DFT results

crystal, space group, system, method, remark, result, experiment
WC-type NbN, -, +2% uniaxial strain along [1-100], PBEsol, -, "electronic DOS in a window of about ±0.2 eV centered on the Fermi energy 0.119 states/eV per atom; strain-induced change in total energy 6.527 meV/atom; σ (uniaxial, tension positive) 9.997 GPa", -
TiTaGeSi3, C2, -, PBEsol, doubtful: it includes the strain energy of another functional's geometry, formation energy from the elements -0.55 eV atom⁻¹, -
TaSiC2, P63mc, -, PBEsol, -, electronic DOS in a window of about ±0.2 eV centered on the Fermi energy 0.331 states/eV per atom, -
CsCl-type CsBr, -, +2.4% biaxial strain in the (110) plane, PBE, -, lowest zone-center optical phonon frequency (negative if imaginary) 41.16 cm-1, -
SrMgCl4, "P4/mmm, tetragonal", -, HSE06@PBE, -, calculated E_g 4.41 eV, -
Bi2P2SeS3Te2, -, nanosheet, PBEsol, doubtful, IP 5.29 eV, -
RhPd, "P4/mmm, tetragonal", -, PBE, without LO-TO splitting, top zone-centre optical mode 219 cm-1, -
SnGeHf2O8, "Cmm2, orthorhombic", -, PBE, -, electron band mass 0.40 m₀, -
LuLaSn6, "P4/mmm, tetragonal", -, PBEsol, -, electronic DOS in a window of about ±0.2 eV centered on the Fermi energy 0.548 states/eV per atom, -
ZrSi2O6, "C222, orthorhombic", +3% biaxial strain in the (010) plane, PET-MAD-S 1.6 (machine-learned potential), -, cell volume per atom 17.3 Å3/atom, -
Cd2SeTe, "R3m, rhombohedral", -, HSE06@PBE, -, calculated E_g 0.90 eV, -
RhPt2Ni, "P3m1, trigonal", -, PET-OMat-S (machine-learned potential), -, compression modulus 222 GPa, -
rock-salt AgF, Fm-3m, -1% biaxial strain in the (110) plane, PBEsol, -, "Fermi-surface average of v_F 2.168 10⁵ m/s; strain-induced change in total energy -0.197 meV/atom; average in-plane normal stress (+ tensile, − compressive) 0.114 GPa", -
Cs2MgH2F2, I4/mmm, -, GW (G₀W₀@PBEsol), -, "calculated direct gap E_g,dir 6.234 eV", -
SnGe2SiO8, "Cmmm, orthorhombic", -0.5% uniaxial strain along [100], PBEsol, -, lowest zone-center optical phonon frequency (negative if imaginary) 146.8 cm-1; mean clamped-ion dielectric constant 4.231; direction-averaged n(0) 2.057, -
CoVO4, "Cmmm, orthorhombic", "+2% biaxial strain in the (100) plane, other dimensions held", PBE, -, "electronic DOS in a window of about ±0.2 eV centered on the Fermi energy 0.561 states/eV per atom; average in-plane normal stress (+ tensile, − compressive) 10.64 GPa", -
SnGeO2, "P4/nmm, tetragonal", -, rVV10, -, cell length a 3.777 Å; unit cell dimension c 9.486 Å; crystallographic density D_x 5.481 g/cm3; average nearest-neighbor distance 2.166 Å, -
Zn4SSe2Te, "P3m1, trigonal", -, MACE-MPA-0 (machine-learned potential), -, C44 18.93 GPa; ν_VRH 0.314; aggregate compressional wave velocity V_P 4.115 km/s; transverse sound velocity v_t of the polycrystalline aggregate 2.142 km/s; Debye temperature from elastic constants 246.3 K, -
MgS2, "R-3m, rhombohedral", started as R-3m, PBE, -, cell volume per atom 20.9 Å3/atom, -
In2B3N3Sb2, "Cm, monoclinic", at 5 GPa, PBEsol, -, electronic DOS in a window of about ±0.2 eV centered on the Fermi energy 0.231 states/eV per atom, -
Zr3GeSn2, "Cm, monoclinic", -, LAK, -, electronic DOS in a window of about ±0.2 eV centered on the Fermi energy 0.398 states/eV per atom, -
Ge4Si5C5, "Cm, monoclinic", -2.4% uniaxial strain along [100], PBE, -, cell volume per atom 13.7 Å3/atom, -
Ni2TeSe, "P-6m2, hexagonal", -, PET-OMat-S (machine-learned potential), -, formation energy from the elements -0.19 eV atom⁻¹, -
Fe3CoS2Se2, "Pm, monoclinic", -2% uniaxial strain along [100], PBEsol, -, cell length a 5.016 Å; length of lattice vector b 3.310 Å; unit cell dimension c 6.316 Å; crystallographic density D_x 7.199 g/cm3; average nearest-neighbor distance 2.195 Å; minimum distance from Co to its nearest neighbors 2.194 Å, -
Ti2NbVO8, "Pmmm, orthorhombic", -, PBE, -, formation energy from the elements -2.73 eV atom⁻¹, -
Sr2TiSnO6, "Fm-3m, cubic", -, SevenNet-0 (machine-learned potential), -, cell volume per atom 13.1 Å3/atom, -
MgZnSiGeO6, "R3, rhombohedral", +3% biaxial strain in the (0001) plane, r²SCAN, -, electron band mass 0.32 m₀, -
ZrTaAlC, "P-3m1, trigonal", -, PET-OMat-S (machine-learned potential), -, compression modulus 144 GPa, -
MnSe, R-3m, +1% biaxial strain in the (11-20) plane, HSEsol, -, maximum local spin moment 4.397 Bohr magnetons, -
β-Sn, "I41/amd, tetragonal", -, r2SCAN+rVV10, -, cell volume per atom 27.1 Å3/atom, volume 27.05 Å³/atom (diffraction)
YScO3, Pnma, "+4.5% biaxial strain in the (001) plane, other dimensions held", PBE, -, average nearest-neighbor distance 2.177 Å; minimum distance from O to its nearest neighbors 2.126 Å; distance from O to its farthest first-shell neighbor 2.547 Å, -
CoPtSi4, P4/mmm, -, PET-OMat-S (machine-learned potential), -, cell volume per atom 14.4 Å3/atom, -